orthorhombic ZrO₂ (zirconia) in Pca2₁, (100) surface, 8.0 Å thick film / PBE (remark: doubtful: the cells may differ in a second way, such as a distortion that only some of them made, so their differences needn't come from the stated change) / ionization energy 7.13 eV
hexagonal Mn₃Sn in P6₃/mmc, (0001) surface, 8.6 Å thick film / PBEsol (remark: doubtful: it includes the strain energy of another functional's geometry) / γ_surf 1.89 J/m²
MoGeSi in Cmcm / MACE-MPA-0 (machine-learned potential) / G_VRH 148.2 GPa / Young's modulus (Voigt–Reuss–Hill average) 352.3 GPa
hcp cadmium in P6₃/mmc, (0001) surface, 10.6 Å thick film / PBEsol / γ_surf 0.36 J/m² [observed: Cd (phase not stated): mean surface energy 0.67 J/m² (573 K)]
monoclinic Si₄Ti₃Zr in Pm, Zr-site Hf, site fraction 1/4 / LDA / DOS within ~0.4 eV of EF 0.381 states/eV per atom
rhombohedral Cd₂O₆SnTi in R3 / PBE / electron band mass 0.34 m_0
tetragonal Ba₂CaWO₆ (barium calcium tungstate) in I4/m / r2SCAN / theoretical largest Eg near the Fermi energy 3.337 eV / theoretical gap between the highest occupied and lowest unoccupied levels 3.337 eV [observed: optical gap 3.6 eV (at room temperature, from the onset of optical absorption)]
cubic CsO₃Sb in Pm-3m / r2SCAN / unit-cell parameter a 4.133 angstrom
half-Heusler NiMnSb in F-43m, neutral Mn-on-Ni antisite, 24-atom cell, from the pure elements / PBEsol (remark: doubtful) / defect formation enthalpy ΔHf 0.78 eV
hexagonal NbSe₂Te₂W in P-6m2, Se-site P, site fraction 1/8 / LDA (remark: doubtful: it includes the strain energy of another functional's geometry) / ΔE_sub 0.84 eV
hexagonal gallium phosphide, (10-10) surface, 6.7 Å thick film / HSE06@PBE / theoretical band gap 2.27 eV [observed: GaP (P63mc): band gap 2.19 eV (nanostructure, film, 10 K, photoluminescence excitation)]
cassiterite (tin dioxide), (100) surface, 7.2 Å thick film / LDA / E_vac − E_CBM 6.90 eV [observed: SnO2 (P42/mnm): electron affinity 5 eV]